zircon-type lutetium orthovanadate (space group I4$_1$/amd) was studied in HSE06+BSE (remark: doubtful), where its binding energy of the lowest direct exciton equals 1.288 eV, its energy of the lowest bright exciton equals 3.751 eV and its refractive index at 589 nm with excitons equals 2.157. Within HSE06+BSE, ordered In$_{0.25}$Al$_{0.75}$N (space group Pm) (under biaxial strain of -1% in the (010) plane) is found to have a refractive index at 589 nm with excitons of 2.318. Within WC, Au$_2$TiAl (space group P4/mmm) (remark: doubtful: the run may have ended in a false, metastable or unconverged electronic or spin state) is found to have a magnetic moment of 0.00 μB/atom. Within HSE06+D3(BJ), ordered PtSe$_{1.2}$Te$_{0.8}$ (space group P3m1) (under 1 GPa) is found to have a density of states within about 0.4 eV of the Fermi level of 0.240 states/eV per atom. CaLa$_2$SnN (space group P4/mmm) was studied in r2SCAN+rVV10, where its volume equals 25.4 Å³/atom. Fr2MoOCl5 (space group I4mm) was studied in GGA-PBEsol (remark: without LO-TO splitting), where its highest zone-center phonon equals 951 cm-1. Ba$_2$CoAuN (space group P4/mmm) was studied in HSE, where its calculated band gap equals 0.00 eV. sodium auride (space group Fm$\bar{3}$m) was studied in GGA-PBEsol (remark: without LO-TO splitting), where its highest zone-center phonon equals 156 cm-1. Within PBE0, stannite Cu$_2$HgGeS$_4$ (ε = -2.25% along [110], all other strain components zero) is found to have a calculated band gap of 1.94 eV. As measured, unstrained Cu2HgGeS4 (high-temperature orthorhombic, Pmn21) has a band gap of 1.6 eV. BaAg$_2$ (space group P6/mmm) was studied in LDA, where its lowest optical phonon at the zone centre (negative if imaginary) equals 70.77 cm⁻¹. Be3CdS2Se2 (space group R3m) was studied in r²SCAN, where its formation energy equals -0.90 eV/atom. lead telluride (space group P6$_3$/mmc) (-0.8% [11$\bar{2}$0] uniaxial strain) was studied in PBEsol0, where its calculated smallest direct gap equals 0.897 eV, its energy relative to the unstrained cell equals 0.267 meV/atom and its uniaxial stress, positive in tension equals -0.315 GPa. In experiments on unstrained PbTe (rocksalt, Fm-3m), the smallest direct gap is 0.32 eV (300 K). Ti$_2$Rh (space group I4/mmm) (under biaxial strain of -3.6% in the (001) plane) was studied in HSE (remark: without LO-TO splitting), where its highest zone-center phonon equals 366 cm-1. Cs$_2$LiInF$_6$ (space group P$\bar{3}$m1) was studied in PET-OMAD-S (machine-learned potential) (remark: without LO-TO splitting), where its highest zone-center phonon equals 503 cm-1. AlSiS (space group R$\bar{3}$m) (under biaxial strain of +0.75% in the (0001) plane) was studied in LDA, where its energy relative to the unstrained cell equals 1.060 meV/atom and its mean in-plane stress, positive in tension equals 1.067 GPa. NiAs-type SnCu (space group P6$_3$/mmc) (under biaxial strain of -1% in the (0001) plane) was studied in r²SCAN (remark: without LO-TO splitting), where its highest zone-center phonon equals 224 cm-1. zinc-blende MgSe (space group F-43m) (+2.4% biaxial strain in the (111) plane, other dimensions held) was studied in TM, where its energy relative to the unstrained cell equals 10.37 meV/atom and its mean in-plane stress, positive in tension equals 2.570 GPa. Within GGA-PBEsol, Ca3SnSe4 (space group Pm-3m) is found to have a formation energy of -1.63 eV/atom. Ti$_6$PdCd (space group Pm$\bar{3}$) was studied in PET-MAD-S 1.6 (machine-learned potential), where its shear modulus (Hill average) equals 56.74 GPa, its Young's modulus (Hill average) equals 145.9 GPa, its elastic constant C11 equals 202.7 GPa, its elastic constant C12 equals 69.07 GPa, its elastic constant C44 equals 50.88 GPa and its Poisson's ratio (Hill average) equals 0.286. AgZr$_2$Al (space group P4/mmm) was studied in LDA, where its density of states within about 0.2 eV of the Fermi level equals 0.747 states/eV per atom, its mean Fermi velocity equals 3.850 10⁵ m/s, its shear modulus (Hill average) equals 53.17 GPa, its Young's modulus (Hill average) equals 139.2 GPa, its elastic constant C11 equals 159.9 GPa and its elastic constant C12 equals 93.81 GPa. CrNi$_2$Ag (space group P4/mmm) was studied in GGA-PBEsol, where its lowest optical phonon at the zone centre (negative if imaginary) equals 105.6 cm⁻¹. Within r²SCAN, Co$_2$Mn$_3$O$_8$ (space group P6$_3$mc) (remark: not the ground state; doubtful: the cell isn't fully relaxed) is found to have a volume of 10.0 Å³/atom. When Co2Mn3O8 (Pmn21) is measured, the volume is 10.16 Å³/atom (diffraction). NbVTa$_2$ (space group Fm$\bar{3}$m) (lattice fixed to that of NbVMo$_2$) was studied in r2SCAN+SOC, where its density of states within about 0.2 eV of the Fermi level equals 1.367 states/eV per atom and its mean Fermi velocity equals 4.882 10⁵ m/s. HfRu2Sb2 (space group I4/mmm) was studied in r²SCAN, where its formation energy equals 0.07 eV/atom. Within RS-DDH+SOC, ScGaF$_6$ (space group R$\bar{3}$) is found to have a calculated band gap of 12.27 eV. ordered Hg$_{0.8}$Zn$_{0.2}$S (space group R3m) was studied in r²SCAN, where its formation energy equals -0.36 eV/atom. Y$_3$AgZn$_2$ (space group P$\bar{3}$m1) was studied in LDA, where its formation energy equals -0.36 eV/atom. ordered Al$_{1.5}$In$_{0.5}$S$_3$ (space group Cm) (under biaxial strain of +3% in the (001) plane) was studied in HSE, where its calculated band gap equals 3.65 eV. Within HSE, GaAg$_3$ (space group P$\bar{6}$m2) (lattice fixed to that of AuAg$_3$) (remark: doubtful) is found to have a mean Fermi velocity of 11.14 10⁵ m/s. Within rVV10, Zr2TiS5Se (space group Cm) is found to have a volume of 22.5 Å³/atom. GaCu3 (space group Pm-3m) was studied in GGA-PBEsol, where its lowest optical phonon at the zone centre (negative if imaginary) equals 158.9 cm⁻¹. GaB$_2$P$_2$Sb (space group P3m1) was studied in RPA@r2SCAN, where its formation energy equals -0.06 eV/atom.